Computed values

| Formula | Symmetry | Case | Theory | Remark | Result | measured |
|---|---|---|---|---|---|---|
| ordered Ge0.75Si0.25 | No. 164 | - | PET-OMat-S (machine-learned potential) | - | cell volume per atom 22.9 Å^3/atom | - |
| In2GaPSb2 | No. 119 | ε_[001] = +1%, uniaxial | r2SCAN meta-GGA | - | cell volume per atom 29.9 Å^3/atom | - |
| Li4Ti5V3O16 | No. 8 | - | PBE+U | - | highest spin magnetic moment among all atomic sites 2.390 μB | - |
| WMn2Al | No. 225 | - | PW91 | - | cell volume per atom 12.8 Å^3/atom | - |
| zinc blende Sn0.5Ge0.5 | - | - | DFT (PBEsol) | - | modulus of rigidity (Hill average) 30.38 GPa; isotropic Young's modulus in the Voigt–Reuss–Hill (VRH) scheme 76.39 GPa; elastic stiffness c11 81.71 GPa; elastic stiffness c12 37.80 GPa; elastic stiffness c44 37.76 GPa; Poisson's ratio from the Hill-averaged bulk and shear moduli 0.257 | - |
| HfNiSi2 | No. 123 | - | DFT (PBE) | - | density 8.486 g/cc; mean nearest-neighbour distance 2.708 angstrom; lattice parameter a 3.919 angstrom; length of lattice vector c 3.737 angstrom; average Hf-site bond length (12 nearest neighbors) 2.729 angstrom | - |
| Sc3InGa2N6 | No. 156 | -3.6% (0001) biaxial strain | WC | - | calculated E_g (direct) 1.200 eV | - |
| BaSi2 (barium disilicide) | No. 141 | - | LAK | - | mean density of states in a window of roughly ±0.2 eV centred on E_F 0.312 states/eV per atom | - |
| ordered Hf0.25Zr0.75O2 | No. 12 | under 8 GPa pressure | DFT-LDA | - | cell volume per atom 10.2 Å^3/atom | - |
| Au4PbGeP4 | No. 38 | - | PET-OMat-S (machine-learned potential) | - | E_f -0.09 eV atom⁻¹ | - |
| ordered Ga0.5Al0.5N | No. 156 | -0.5% (0001) biaxial strain | DFT (PBEsol) | - | orientationally averaged effective hole mass (harmonic average) 0.621 m0 | - |
| ordered NiGe0.5Si0.5 | No. 11 | - | RPBE | - | cell volume per atom 13.4 Å^3/atom | - |
| ordered In0.5Ga0.5N | No. 8 | ε_[100] = +3%, uniaxial | HSE06@PBE | - | calculated E_g (direct) 1.132 eV | In0.5Ga0.5N (alloy, wurtzite, P63mc): band gap = 1.75 eV (film, 295 K, optical absorption) |
| ordered CdS0.8Se0.2 | No. 160 | - | PBE0+D3(BJ) | - | calculated bandgap energy 2.26 eV | - |
| VTiGe2Si2 | No. 22 | - | PET-OMat-S (machine-learned potential) | - | modulus of rigidity (Hill average) 103.2 GPa; isotropic Young's modulus in the Voigt–Reuss–Hill (VRH) scheme 248.7 GPa | - |
| D019 Mg3Sn | - | - | DFT (PBEsol) | - | E_f -0.14 eV atom⁻¹ | - |
| In2PbP2 | No. 63 | ε_[100] = +1.6%, uniaxial | DFT (PBEsol) | - | maximum first-shell In–neighbour separation r_max 3.277 angstrom; mean lateral strain ε_lat -0.268 % | - |
| ordered AlSb0.25As0.75 | No. 215 | - | DFT (PBE) | - | minimum optical phonon frequency ω_min at the Γ point (imaginary modes negative) 84.75 cm^-1 | - |
| La3Ni13B2 | P6/mmm | - | DFT (PBE) | - | E_f -0.37 eV atom⁻¹ | - |
| ordered MoSe1.5Te0.5 | No. 156 | ε_[0001] = +0.75%, uniaxial | LAK | - | calculated E_g (direct) 1.158 eV | MoSe1.5Te0.5 (alloy, P63/mmc): optical gap = 1.42 eV (1 layer, photoluminescence peak) |
| InAlO3 | No. 160 | ε_[0001] = -0.8%, uniaxial | DFT-LDA | - | strain energy per atom 0.569 meV per atom; axial stress under uniaxial loading (tensile positive) -2.143 GPa | - |
| ordered ZrW0.5Mo0.5S4 | No. 156 | ε_[1-100] = -1.5%, uniaxial | DFT-LDA | doubtful | mean density of states in a window of roughly ±0.4 eV centred on E_F 0.160 states/eV per atom | - |
| MgFeO3 | No. 148 | +3% (0001) biaxial strain | CHGNet 0.3.0 (machine-learned potential) | - | strain energy per atom 10.58 meV per atom; average in-plane normal stress (+ tensile, − compressive) 5.499 GPa | - |
| MnRuCo2Pt2Ni2 | No. 123 | -1.2% (001) biaxial strain | SevenNet-0 (machine-learned potential) | doubtful: it relaxed to a cell whose proportions differ from the given one's by over 8% | cell volume per atom 12.6 Å^3/atom | - |